Calculated properties

crystal	symmetry	case	method	computed VBM–CBM gap [eV]	measured
Pb3Zn2S2Te3	Cm	-	DFT-HSE06	1.0	-
Hg3Mn2Hf	P4/mmm, tetragonal	-	DFT-HSE06	0.0	-
VS	P63mc, hexagonal	spins up-up-down-down	WC	0.0	-
C3S8	P-1	at 3 GPa	HSE06+D3(BJ)	1.8	-
AuCl3	P21/c, monoclinic	at 1 GPa	HSE06+D3	2.5	-
CuNb3	Cmmm, orthorhombic	on the lattice of V3Cu	DFT-PBEsol	0.0	-
NbSn2S5Se	P3m1	-2.25% uniaxial strain along [11-20]	DFT (LDA)	0.0	-
GaZn2Y3	P-3m1, trigonal	+2.4% biaxial strain in the (0001) plane, other dimensions held	HSEsol	0.0	-
SbNiH6	R-3	at 3 GPa	DFT-HSE06	0.0	-
SnZrLaKO6	I-4, tetragonal	-	DFT-HSE06	5.6	-
IrTi6S2	P-62m, hexagonal	-	DFT-r2SCAN	0.0	-
monoclinic benzene (C6H6)	-	+1.5% biaxial strain in the (001) plane	HSE06+D3	5.4	-
Ge3Si5	Fmm2, orthorhombic	-	DFT (LDA)	0.3	-
SnSeHBr	R3m	-	HSE06+D3(BJ)	0.0	-
CuW2Ta	Fm-3m, cubic	-	WC	0.0	-
PbBeZn2Te4	P3m1	-	r2SCAN+D3(BJ)	0.6	-
Au3AsTe3	R3m, rhombohedral	on the lattice of Tl3AsTe3	MN15-L	0.0	-
Sn3TiTeS7	Pm, monoclinic	-	HSE06+D3(BJ)	0.0	-
Cd2Pb3S4Se	R3m, rhombohedral	-	DFT-PBEsol	0.5	-
Al2GaInAu4S8	Amm2, orthorhombic	-	DFT-HSE06	1.2	-
Sr2AsBr	R-3m, rhombohedral	-	HISS	2.3	-
Sr2BiSbO6	R-3	-	DFT-PBEsol	2.2	-
HfZrO4	Cmmm	+0.75% shear strain between [100] and [001]	DFT-HSE06	5.3	-
C11b NbSi2	-	+6.75% shear strain between [100] and [001]	DFT-PBEsol	0.0	unstrained NbSi2 (P6222): band gap 0 eV (a metal, no gap)
ZnCd6MgS8	P-42m, tetragonal	-	evGW0@r2SCAN	2.7	-
C8H9N3O2Se2	P-1, triclinic	on the lattice of C8H9N3O2S2	DD-RSH-CAM	4.6	-
hexagonal Sb2Te	P-3m1, trigonal	+3% uniaxial strain along [11-20], other dimensions held	OFR2	0.0	-
Pb2InPd2RuMg3	Amm2, orthorhombic	on the lattice of Mg3RuPd2InGe2	HISS	0.0	-
MnMg5S6	C2/m, monoclinic	-	DFT-PBEsol	1.0	-
MnCo2Ge	Fm-3m	-	TASK	0.0	band gap 0 eV (L21 Heusler, metallic, no gap)
CdPb4S5	Immm, orthorhombic	-	DFT-r2SCAN	0.9	-
CdHg2Zn3Se6	Pmm2	-	GW (G0W0 from r2SCAN)	1.0	-